Calculations on Ge1 Ni2 (P6_3/mmc) with DFT-PBE yield an a-axis length of 4.027 angstrom, a unit-cell parameter c of 5.097 angstrom, a theoretical density of 8.816 g/cm3, a mean nearest-neighbour (NN) spacing of 2.400 angstrom, a smallest first-neighbour distance of germanium of 2.325 angstrom and a maximum first-shell Ge–neighbour separation r_max of 2.651 angstrom. In the lab, Ge1 Ni2 (P63/mmc) shows a = 3.95, c = 5.04 Å (NiAs type).
With DFT (LDA), we obtain for Ge1 Si5 Sn2 (Cm) a min. optical phonon freq. at Γ (imag. as negative) of 68.73 cm⁻¹.
With DFT-PBE, we obtain for CdZnO2 (Pmc21) (+1% uniaxial strain along [001]) a strain energy per atom of 0.406 meV atom⁻¹ and an applied uniaxial stress (σ > 0 for tension) of 0.994 GPa.
Calculations on Cu1 Ir1 (P-6m2) with PET-OMat-S (machine-learned potential) yield a min. optical phonon freq. at Γ (imag. as negative) of 95.07 cm⁻¹.
Calculations on Bi2Te3 (R-3m) with PBE+D3 yield a theoretical bandgap energy of 0.22 eV. When it is measured, the band gap is 0.13 eV (rhombohedral tetradymite, earlier experiments).
Calculations on Mo1 N2 Zr1 (P-3m1) with DFT (LDA) yield a theoretical density of 8.466 g/cm3, a mean nearest-neighbour (NN) spacing of 2.186 angstrom, an a-axis length of 2.910 angstrom, a unit-cell parameter c of 5.757 angstrom and an average distance from the Zr site to its 6 nearest neighbors of 2.267 angstrom.
Calculations on Co1 Fe1 Ni1 (I4mm) with PET-OMat-S (machine-learned potential) yield an isotropic shear modulus μ (Hill approximation) of 56.01 GPa, a Hill-averaged Young's modulus of 151.4 GPa, a single-crystal elastic constant C11 of 315.8 GPa, a single-crystal elastic constant C12 of 65.21 GPa, a single-crystal elastic constant C13 of 130.5 GPa and a single-crystal elastic constant C33 of 244.4 GPa. Experiment gives Co1 Fe1 Ni1 (alloy, Fm-3m) a shear modulus of 65 GPa (isotropic average from single-crystal sound velocities). Experiment gives Co1 Fe1 Ni1 (fcc, Fm-3m) a Young's modulus of 162.3 GPa (tensile test).
With HSE06@PBE, we obtain for Mg4CdZnO6 (P-3m1) (+2% uniaxial strain along [11-20]) a theoretical bandgap energy of 3.89 eV.
Calculations on Co1 K2 O6 Si2 (C222_1) with PBE+U yield an a-axis length of 6.457 angstrom, a lattice parameter b of 9.731 angstrom and a unit-cell parameter c of 10.53 angstrom.
With DFT-r2SCAN, we obtain for NbP (P-6m2) (on the lattice of MoP) a density of states within about 0.2 eV of the Fermi energy of 0.256 states/eV per atom and an average vF of 3.851 10⁵ m/s.
With GW (G0W0 from LDA), we obtain for cubic BaTiO3 (Pm-3m) (+2.4% biaxial strain in the (001) plane, other dimensions held) a theoretical bandgap energy of 2.87 eV. When unstrained BaTiO3 (Pm-3m) is measured, the band gap is 3.41 eV (thermal gap from high-temperature equilibrium conductivity (above 600 C), conductivity minimum vs PO2).
Calculations on La2 Mg1 O6 Ti1 (P2_1/c) (+1% [100] uniaxial strain) with DFT-PBE yield a V/N of 12.5 Å^3/atom. As measured, unstrained La2 Mg1 O6 Ti1 (P21/c) has a volume of 12.10 Å³/atom (diffraction).
Calculations on N2 Ti1 W1 (R-3m) (under 4 GPa) with DFT-PBEsol yield an a-axis length of 2.969 angstrom, a unit-cell parameter c of 14.97 angstrom, a theoretical density of 11.32 g/cm3, a mean nearest-neighbour (NN) spacing of 2.103 angstrom, a smallest first-neighbour distance of titanium of 2.086 angstrom and a maximum first-shell Ti–neighbour separation r_max of 2.086 angstrom.
Calculations on FeSe (Cmme) with DFT (LDA) yield a density of states within about 0.4 eV of the Fermi energy of 0.687 states/eV per atom and a highest spin magnetic moment among all atomic sites of 1.265 μ_B.
Calculations on LiLaAg2 (P4/mmm) (+0.8% uniaxial strain along [110]) with DFT-PBEsol yield a density of states within about 0.2 eV of the Fermi energy of 0.637 states/eV per atom and an average vF of 5.252 10⁵ m/s.
Calculations on Mg1 O2 Zn1 (P3m1) (-3.6% biaxial (0001) strain at constant perpendicular cell length) with AM05 yield a mh* (harmonic average over directions) of 0.865 mₑ, a strain energy per atom of 32.02 meV atom⁻¹ and an average in-plane stress (tensile positive) of -12.37 GPa.
With MACE-MPA-0+D3(BJ) (machine-learned potential), we obtain for tetragonal KNbO3 an E_form of -2.66 eV per atom. As measured, KNbO3 (orthorhombic perovskite, Amm2) has a formation enthalpy of -1336 kJ/mol (powder, 298 K, oxide melt solution calorimetry with thermochemical cycle).
Calculations on β-CuGaO2 with DFT (LDA) yield a theoretical bandgap energy of 0.16 eV. When it is measured, the band gap is 1.47 eV (powder, diffuse reflectance absorption edge).
With MACE-MPA-0 (machine-learned potential), we obtain for C1 N2 Ti3 (Immm) a V/N of 9.7 Å^3/atom.
Calculations on Pd2SnGe (Pmn21) (-3% uniaxial strain along [100]) with DFT (LDA) yield a V/N of 16.9 Å^3/atom.
With DFT-PBE, we obtain for As2 Ga7 P5 (R3m) (+3% biaxial (10-10) strain at constant perpendicular cell length) a mean nearest-neighbour (NN) spacing of 2.435 angstrom, a smallest first-neighbour distance of phosphorus of 2.427 angstrom and a maximum first-shell P–neighbour separation r_max of 2.458 angstrom.
With PET-OMAD-S (machine-learned potential), we obtain for B1 Cu1 Ga1 Te4 (I-4) a bulk modulus K of 43 GPa.
With DFT (LDA), we obtain for Ge2 O6 Ti1 Zr1 (P4mm) a mh* (harmonic average over directions) of 0.612 mₑ.
With DFT-PBE, we obtain for Ba1 Hf2 O6 Sr1 (P4/mmm) (biaxially strained by -0.8% in the (001) plane) a conduction-band effective mass of 0.48 mₑ.